LiNi9O10 [P-1, no. 2] by r2SCAN => theoretical band gap 0.0 eV [experimental value: Ni0.9Li0.1O (rock salt, Fm-3m): band gap = 2.75 eV (doped, film, optical transmittance)]
Sc3Cu4Ge4 [Immm, no. 71] by phonons alone in r²SCAN, at 300 K => mean free path of conduction electrons at 300 K with the r2SCAN meta-GGA 16.1 nm
CdBe2Te3 [Cmc2_1, no. 36] by HSE06 => enthalpy of formation -0.5 eV atom⁻¹
Pb3SnTe4 [R3m, no. 160] by r²SCAN+rVV10 => modulus of rigidity 23 GPa, Young's modulus 58 GPa
V6MnGa [P4/mmm, no. 123] by r2SCAN => modulus of rigidity 56 GPa, Young's modulus 149 GPa
Ta6MoFe [I4/mmm] by r2SCAN => ρ_calc 15.29 g/cm3, energy above the lowest-energy combination of other phases 37 meV per atom, cohesive energy (E_coh) 7.31 eV atom⁻¹, DOS at the Fermi level 0.69 per eV per atom
Cs3Tl7Bi4 [Immm, no. 71] by r²SCAN+rVV10 => ρ_calc 8.62 g/cm3, energy above the lowest-energy combination of other phases 25 meV per atom, cohesive energy (E_coh) 2.32 eV atom⁻¹, DOS at the Fermi level 0.46 per eV per atom
AgZnGaS3 [P2_1, no. 4] by r²SCAN+rVV10 => incompressibility 75 GPa
titanium disulfide [Pnma, no. 62] by r2SCAN => enthalpy of formation -1.2 eV atom⁻¹ [experimental value: TiS2 (P-3m1): formation enthalpy = -426.9 kJ/mol (powder, combustion calorimetry)]
ZnSnAsP [I2_12_12_1, no. 24], temperature: 300, mass of: Sn, mass: 72.6 by Boltzmann equation in r²SCAN, with Sn's mass set to 72.6 => relative coherence contribution to the lattice thermal conductivity at 300 K (BTE, r2SCAN, one element's mass changed) 0.56 %, relative weight of four-phonon processes in the scattering of heat-conducting phonons at 300 K after changing the mass of one atomic species (r2SCAN Boltzmann transport) 9.4 %, phonon MFP at 50% κL accumulation at 300 K from the r2SCAN BTE with the atomic mass of one element modified 278.5 nm, r2SCAN phonon thermal conductivity in the a direction at 300 K from Boltzmann transport theory with one element's mass artificially altered 19.82 W m-1 K-1, r2SCAN lattice thermal conductivity κ_lat in the b direction at 300 K from the Boltzmann transport equation with one element's mass altered 21.19 W m-1 K-1, r²SCAN Boltzmann transport lattice thermal conductivity κ_lat along c at 300 K with an artificial mass for one element 18.29 W m-1 K-1
sodium thallide [Cmcm, no. 63], (100) facet by r²SCAN+rVV10 => surface energy γ 0.3 J m⁻²
BaCuAs [P6_3/mmc, no. 194] by r2SCAN => incompressibility 57 GPa